First-principles data

PtSrTe (P2_13) by r2SCAN+rVV10 => volume per atom 27.6 Å³ per atom
trigonal Te (P3_121), no spin by r2SCAN+rVV10 => volume per atom 34.2 Å³ per atom; vs experimental value: Te (P3121): volume = 34.00 Å³/atom (diffraction)
ThHf24Si7O64 (P-42m) by DFT-r2SCAN => volume per atom 10.7 Å³ per atom
AlBa2NbO6 (Fm-3m) by DFT-r2SCAN => volume per atom 12.7 Å³ per atom
LiLa4AlO8 (Cmmm) by DFT-r2SCAN => volume per atom 12.9 Å³ per atom
Al3InN4 (I-42m) by DFT-r2SCAN => volume per atom 11.5 Å³ per atom
Cs3AsO3 (R-3c) by r2SCAN0 => volume per atom 27.1 Å³ per atom
AuHgMn (Amm2) by DFT-r2SCAN => volume per atom 18.9 Å³ per atom
KLi2O12Si4V (C2) by DFT-r2SCAN => volume per atom 11.6 Å³ per atom
BO2Tl (R-3c) by DFT-r2SCAN => volume per atom 15.7 Å³ per atom; vs experimental value: BO2Tl (P41): volume = 15.91 Å³/atom (diffraction)
S3Sn2 (R-3m) by r2SCAN+rVV10 => volume per atom 23.1 Å³ per atom; vs experimental value: S3Sn2 (Pnma): volume = 23.28 Å³/atom (diffraction)
Ag2MgSnTe4 (I-42m) by r2SCAN+rVV10 => volume per atom 33.1 Å³ per atom